Simulation summary

| Formula | Symmetry | Functional | Result | experiment |
|---|---|---|---|---|
| theta-triiron carbide | - | r²SCAN+rVV10 | lattice parameter a 5.160 Å; b lattice parameter 6.520 Å; c-axis length 4.532 Å | a = 5.084, b = 6.759, c = 4.518 Å (340 K, diffraction, on the paper's own axes) |
| α-rhodium sesquioxide | - | rev-vdW-DF2 | lattice parameter a 5.159 Å; c-axis length 13.880 Å | a = 5.127 Å (I, corundum, 298 K) |
| B$_{4}$C (tetraboron carbide) | Cm | HSE06 | lattice parameter a 8.736 Å; b lattice parameter 5.574 Å; unit-cell angle β 118.86 degrees | - |
| orthorhombic LaGaO3 | Pnma | HSE06 | lattice parameter a 5.515 Å; b lattice parameter 7.787 Å; c-axis length 5.505 Å | a = 3.875 Å (perovskite, on the paper's own axes) |
| HoIr | Pm$\bar{3}$m | r2SCAN | lattice parameter a 3.387 Å | a = 3.383 Å (CsCl type) |
| Sr2PbO4-type cadmium orthostannate | - | AM05 | lattice parameter a 5.570 Å; b lattice parameter 9.961 Å; c-axis length 3.200 Å | a = 5.546, b = 9.888, c = 3.193 Å (diffraction, on the paper's own axes) |
| W$_{18}$O$_{49}$ (tungsten violet oxide) | P2/m | PBEsol | lattice parameter a 14.055 Å; b lattice parameter 3.789 Å; c-axis length 17.716 Å; unit-cell angle β 110.58 degrees | a = 18.329, b = 3.784, c = 14.037 Å (polycrystal, powder X-ray diffraction, on the paper's own axes) |
| MoI$_{2}$ (molybdenum(II) iodide) | Cmce | HSEsol | lattice parameter a 16.454 Å; b lattice parameter 12.561 Å; c-axis length 12.549 Å | a = 15.803, b = 12.562, c = 12.562 Å (diffraction, on the paper's own axes) |
| orthorhombic dicobalt silicide | - | B3LYP | lattice parameter a 4.939 Å; b lattice parameter 3.773 Å; c-axis length 7.203 Å | a = 4.918, b = 3.738, c = 7.109 Å (diffraction, on the paper's own axes) |
| gadolinium gallium garnet (GGG) | - | r²SCAN+rVV10 | lattice parameter a 12.339 Å | a = 12.376 Å (garnet, high-purity stoichiometric) |
| antifluorite dilithium selenide | - | vdW-DF3-opt2 | lattice parameter a 5.962 Å | a = 6.01 Å (cF12) |
| bcc chromium metal | - | revPBE | lattice parameter a 2.894 Å | a = 2.884 Å (bcc, 298 K) |
| Sr$_{4}$V$_{2}$O$_{4}$(Se$_{2}$O$_{5}$)(SeO$_{3}$)$_{4}$ | Fdd2 | r2SCAN | lattice parameter a 12.154 Å; c-axis length 12.891 Å | a = 12.158, b = 25.161 Å (single crystal, 296 K, single-crystal X-ray diffraction, on the paper's own axes) |
| PbVO$_{3}$Cl | Pnma | AM05 | lattice parameter a 10.419 Å; b lattice parameter 5.276 Å; c-axis length 7.249 Å | a = 10.03, b = 5.273, c = 7.173 Å (295 K, powder X-ray diffraction, on the paper's own axes) |
| monoclinic GaTe | C2/m | OFR2 | lattice parameter a 17.571 Å; b lattice parameter 4.067 Å; c-axis length 10.515 Å; unit-cell angle β 105.35 degrees | a = 17.404, b = 4.077, c = 10.456 Å (on the paper's own axes) |
| cubic rubidium tetrahydroborate | F$\bar{4}$3m | RPBE | lattice parameter a 7.303 Å | - |
| KTA (KTA) | - | PBEsol | lattice parameter a 13.142 Å; b lattice parameter 6.580 Å; c-axis length 10.776 Å | a = 13.13, b = 6.581, c = 10.781 Å (diffraction, on the paper's own axes) |
| NaB$_{3}$O$_{5}$ (sodium triborate) | P2$_{1}$/c | LAK | lattice parameter a 8.843 Å; b lattice parameter 11.097 Å; c-axis length 12.040 Å; unit-cell angle β 90.28 degrees | - |
| wurtzite-stannite Cu$_{2}$MgSiS$_{4}$ | - | vdW-DF3-opt2 | lattice parameter a 7.554 Å; b lattice parameter 6.407 Å; c-axis length 6.185 Å | a = 7.563, b = 6.448, c = 6.179 Å (single crystal, single-crystal X-ray diffraction, on the paper's own axes) |
| CaTiSiO5 | C2/c | LAK | lattice parameter a 6.608 Å; b lattice parameter 8.740 Å; c-axis length 7.064 Å; unit-cell angle β 113.88 degrees | - |
| orthorhombic GeS | Pnma | MS2 | lattice parameter a 10.452 Å; b lattice parameter 3.622 Å; c-axis length 4.351 Å | a = 10.494, b = 3.642, c = 4.305 Å (orthorhombic layered, single crystal, 300 K, single-crystal XRD, on the paper's own axes) |
| Ba$_{3}$V$_{2}$O$_{8}$ (barium orthovanadate) | R$\bar{3}$m | RPBE | lattice parameter a 5.960 Å; c-axis length 21.672 Å | a = 5.791, c = 21.321 Å (diffraction) |
| Pt5Se4 | P21/c | BEEF-vdW | lattice parameter a 6.727 Å; b lattice parameter 4.719 Å; c-axis length 11.414 Å; unit-cell angle β 101.58 degrees | a = 6.584, b = 4.602, c = 11.1 Å (single crystal, X-ray diffraction, on the paper's own axes) |
| YNiC2 | Amm2 | PBE0 | lattice parameter a 3.586 Å; b lattice parameter 4.468 Å; c-axis length 5.994 Å | a = 3.572, b = 4.507, c = 6.032 Å (single crystal, 320 K, single-crystal X-ray diffraction, on the paper's own axes) |